DFT results

* MnP-type NiSi, -2% uniaxial strain along [001]: PET-OMAD-S (machine-learned potential) average volume per atom 11.7 A^3/atom [measured: unstrained NiSi (Pnma): volume = 12.15 Å³/atom (diffraction)]
* VMnAl<sub>2</sub> [#216], -1% uniaxial strain along [110]: PBEsol strain-induced change in total energy 0.687 meV/atom, longitudinal stress in uniaxial tension (+) or compression (−) -1.734 GPa
* InGa<sub>3</sub>PAs<sub>3</sub> [#160], +3% uniaxial strain along [1-100]: CHGNet 0.3.0 (machine-learned potential) average volume per atom 24.3 A^3/atom
* Nb4TiMo3 [P4/mmm]: AM05 electronic density of states near the Fermi level (within about 0.2 eV) 1.001 states/eV per atom
* CdPt<sub>2</sub>In [#25]: PET-OMat-S (machine-learned potential) formation energy per atom -0.36 eV/atom
* MgTiRhAl [#216]: LDA formation energy per atom -0.59 eV/atom
* La<sub>3</sub>Zn<sub>2</sub>Sn<sub>2</sub> [#71]: HSE06 calculated energy gap 0.00 eV
* monoclinic As<sub>2</sub>Te<sub>3</sub>, -4.5% uniaxial strain along [001]: LDA calculated energy gap 0.20 eV [measured: unstrained As2Te3 (monoclinic, C2/m): band gap = 1.0 eV (0 K)]
* BaSrPt<sub>2</sub>Ni<sub>2</sub> [#44]: HISS+SOC calculated energy gap 0.00 eV
* Cd<sub>4</sub>Zn<sub>2</sub>SSe<sub>5</sub> [#156]: PET-OMat-S (machine-learned potential) bulk modulus 49 GPa
* CsK2Au3Br6 [C2/m]: MS-B86bl calculated energy gap 3.66 eV
* Sc<sub>2</sub>AsSe [#59]: HSE06 calculated energy gap 0.00 eV
* CoPdAg<sub>2</sub>In [#156]: HSE06 electronic density of states near the Fermi level (within about 0.2 eV) 0.387 states/eV per atom, spin polarisation of the electronic states near the Fermi level -15.64 %, largest local magnetic moment (spin contribution) 2.111 Bohr magnetons
* beta-cristobalite SiO<sub>2</sub> [#122]: PBEsol c<sub>44</sub> 19.69 GPa, highest phonon frequency at q = 0 for the cell used in the calculation 1109 cm⁻¹, VRH Poisson's ratio 0.043, polycrystalline longitudinal elastic wave velocity v<sub>l</sub> 5.227 km/s, speed of sound (shear waves, polycrystal) 3.611 km/s, Debye temperature from elastic constants 470.9 K [measured: SiO2 (amorphous): Poisson's ratio = 0.17, longitudinal speed of sound = 6 km/s (fused quartz), transverse speed of sound = 3.76 km/s; SiO2 (amorphous, fused quartz): Debye temperature = 496 K (from elastic constants, ultrasonic)]
* YHfPtPd [F-43m]: PBEsol softest optical mode frequency at q = 0 (negative if unstable) 51.36 cm⁻¹
* L12 NbRh<sub>3</sub>, +3% biaxial strain in the (110) plane: PET-OMat-S (machine-learned potential) strain-induced change in total energy 38.36 meV/atom, mean in-plane normal stress in the tension-positive convention 13.18 GPa